PtNa$_2$ (space group P6$_3$/mmc), (10$\bar{1}$0) in-plane biaxial strain of +1.5% by LAK → volume per atom 22.0 Å³ per atom
perovskite CrYO$_3$, +3.6% [100]/[001] shear strain by HSE06 (remark: not the ground state) → largest on-site spin moment 2.854 μ_B; vs experimental value: unstrained CrYO3 (Pnma): ordered moment = 2.96 μB (for Cr, 4.2 K)
ZrHf$_3$N$_2$ (space group Amm2), P = 10 GPa by AM05 → DOS within ~0.2 eV of E$_F$ 0.427 states/eV per atom
SnGe5N8 (space group Pm), +1.8% shear strain between [001] and [010] by PET-OMAD-S (machine-learned potential) → strain energy 0.656 meV per atom, stress in shear 0.953 GPa
KAs4O6I (space group P6/mmm), +0.5% biaxial strain in the (0001) plane by SCAN → computed bandgap energy 2.65 eV
Cd4S3Se (space group Amm2), -1.5% uniaxial strain along [010] by PBE → longest Cd–neighbour distance in the first coordination sphere 2.654 Å, average transverse strain 0.526 %
PdSi (space group Pmmn), at 8 GPa by PBE → a-axis length 3.341 Å, length of lattice vector b 3.323 Å, c-axis lattice parameter 5.001 Å, mass density 8.046 g cm⁻³, average nearest-neighbor distance ⟨d$_{NN}$⟩ 2.452 Å, mean distance d$_{avg}$ of the 10 nearest atoms from the Pd site 2.660 Å; vs experimental value: PdSi (Pnma) at ambient pressure: density = 7.69 g/cm³
BSbO$_4$ (space group P3$_1$21) by PBE → volume per atom 12.1 Å³ per atom
HfSnSSe3 (space group P3m1) by PET-OMAD-S+D3(BJ) (machine-learned potential) → lowest ω$_{opt}$(Γ) (< 0 if imaginary) 29.32 1/cm
GeMoO$_5$ (space group Pmn2$_1$), ε_[010] = +3%, uniaxial by LDA → computed bandgap energy 0.00 eV
SnKAs (space group P6$_3$mc) by PET-OMAD-S+D3(BJ) (machine-learned potential) → compression modulus 32 GPa
Al$_2$GaPAs$_2$ (space group P3m1), ε_[0001] = +1.5%, uniaxial by PBE (remark: doubtful) → direction-averaged optical dielectric constant 10.37, mean long-wavelength refractive index 3.220
Rb$_5$PBr$_2$ (space group P4/mmm) by PBEsol+D3(BJ) (remark: doubtful: it includes the strain energy of another functional's geometry) → formation energy from the elements -0.94 eV atom⁻¹
CuPt-ordered GaAlAs$_2$ by GFN1-xTB (tight binding) → compression modulus 61 GPa
PtZrS$_4$ (space group P2/m), (100) in-plane biaxial strain of +0.75% by r2SCAN+D3(BJ) → computed bandgap energy 0.89 eV
FeMnSe$_2$ (space group P$\bar{4}$m2) by rev-vdW-DF2 → total magnetic moment per atom 0.76 μB per atom
Pb$_2$MnTiSi$_2$ (space group C2/m) by PBEsol → mass density 8.289 g cm⁻³, average nearest-neighbor distance ⟨d$_{NN}$⟩ 2.673 Å, a-axis length 8.900 Å, length of lattice vector b 3.546 Å, c-axis lattice parameter 7.623 Å, β (conventional cell) 107.3 °
TiCu$_2$Ag (space group F$\bar{4}$3m) by PBE → formation energy from the elements 0.06 eV atom⁻¹
SnTiBa$_2$O$_6$ (space group P4/mmm), (001) in-plane biaxial strain of +0.5% by HSE06 (remark: doubtful: the step to a band edge, which was taken from another method's bands, may not hold here) → computed bandgap energy 3.22 eV
MgCdPb2O4 (space group P4mm) by rev-vdW-DF2 → volume per atom 17.7 Å³ per atom
Mg3SSe2 (space group Imm2) by WC → computed bandgap energy 2.48 eV
Nb$_2$S$_3$Se (space group P3m1) by PBE+D3(BJ) (remark: doubtful) → DOS within ~0.4 eV of E$_F$ 0.690 states/eV per atom
PdPt$_2$Ni$_9$ (space group P4/mmm) by PBEsol → computed bandgap energy 0.00 eV
GeSi$_5$N$_8$ (space group Pm), (010) in-plane biaxial strain of +1% by GFN1-xTB (tight binding) → strain energy 2.741 meV per atom, average in-plane normal stress (+ tensile, − compressive) 3.756 GPa
PtVS$_4$ (space group P$\bar{3}$m1) by PBEsol → total magnetic moment per atom 0.18 μB per atom
tetragonal rutile SnO$_2$ by PBE → volume per atom 12.8 Å³ per atom; vs experimental value: volume = 11.92 Å³/atom (diffraction)
VTaK$_2$O$_6$ (space group Amm2) by MACE-MPA-0 (machine-learned potential) → lowest ω$_{opt}$(Γ) (< 0 if imaginary) 108.3 1/cm
SiCO$_4$ (space group P2$_1$), (010) in-plane biaxial strain of +2.4% by r2SCAN → a-axis length 4.461 Å, length of lattice vector b 7.421 Å, c-axis lattice parameter 4.589 Å, mass density 2.603 g cm⁻³, average nearest-neighbor distance ⟨d$_{NN}$⟩ 1.415 Å, shortest C nearest-neighbour distance 1.363 Å
SbOCl$_3$ (space group P4$_2$/mnm), P = 1.5 GPa by rev-vdW-DF2 → volume per atom 21.4 Å³ per atom
WSrO$_2$Se (space group P4/mmm) by PW91 (remark: doubtful: it includes the strain energy of another functional's geometry) → formation energy from the elements -1.64 eV atom⁻¹
Al$_2$GaAs$_2$Sb (space group Imm2) by PBE+D3(BJ) (remark: without LO-TO splitting) → highest-frequency Γ mode without LO–TO splitting 353 1/cm
MoTiSe$_4$ (space group P$\bar{6}$m2), ε_[0001] = -0.75%, uniaxial by optB86b-vdW (remark: doubtful) → DOS within ~0.2 eV of E$_F$ 0.236 states/eV per atom